Computed values

β-Li2SO4 [P21/c], (100) surface, 8.1 Å film by HSE06@PBE => calculated energy gap 7.54 eV
rock-salt KCl [Fm-3m], (001) surface, 9.4 Å film by PET-OMat-S (machine-learned potential) => surface energy per unit area 0.12 J/m^2; vs observed: surface energy = 0.11 J/m² ((001) face, extrapolated to 0 K, cleavage or contact angle)
orthorhombic-II ZrO2, (001) surface plane, t_film = 9.7 Å by PBEsol => electron affinity χ 4.05 eV; vs observed: ZrO2 (phase not stated): electron affinity = 2.07 eV
TaNb2C3 [Immm, #71], lead substitutional on tantalum, +2% biaxial strain in the (001) plane (cubic {110}), 1 in 5 substituted by LDA => lattice constant a 3.190 angstrom, unit-cell edge length b 4.510 angstrom, lattice constant c 9.389 angstrom, ⟨d⟩ from the doped site to its 6 NNs 2.340 angstrom, lattice volume change on a per-atom basis 1.231 %
C40 TaSi2 [P6222], (0001) surface, 10.9 Å film by PBEsol => workfunction 4.25 eV; vs observed: TaSi2 (P6222): work function = 4.71 eV (298 K)
TaVO5 [P21/m, #11], 2D sheet, 1-layer-thick film by PBEsol => electron affinity χ 6.70 eV
WMoO6 [P4mm, #99] by r²SCAN (remark: doubtful) => lattice constant c 4.014 angstrom
BiPd [P63/mmc], (11-20) surface, 4.3 Å film by WC (remark: doubtful: it includes the strain energy of another functional's geometry) => surface energy per unit area 0.77 J/m^2
AlS [P63mc, #186], bromine substitutional on sulfur (site 1 of 4), 1-in-24 replacement by r2SCAN+D3(BJ) => lattice constant a 3.555 angstrom, lattice constant c 31.82 angstrom, ⟨d⟩ from the doped site to its 3 NNs 2.609 angstrom, lattice volume change on a per-atom basis 0.220 %
Sn3Te2 [P21/m, #11], (010) surface plane, t_film = 4.0 Å by PBEsol => electron affinity χ 4.42 eV
Pb4HfZrSn2O12 [Amm2, #38] by PBEsol => average electron effective mass 0.43 m₀
Zr8S8Te3Se5, sheet by PBEsol => electron affinity χ 5.10 eV
Ge4Si [C2/m, #12], (100) surface plane, H-terminated 17.4 Å slab by HSE06@PBE => calculated energy gap 1.19 eV; vs observed: bulk Ge0.8Si0.2 (diamond, random alloy, Fd-3m): band gap = 0.85 eV (300 K)
GeSi3O8 [P2/m, #10], neutral vacancy on the germanium sublattice, 48-atom host supercell, chemical potentials taken from the elemental phases by PBE => energy of formation 10.12 eV
ZnGePAs [R3m, #160], (11-20) surface plane, t_film = 6.0 Å by PET-OMat-S (machine-learned potential) => surface energy per unit area 0.49 J/m^2
RuAl2 [Fddd, #70], neutral vacancy on the aluminum sublattice, aluminum-rich, 24 atoms/cell by LDA (remark: doubtful: it includes the strain energy of another functional's geometry) => energy of formation 3.68 eV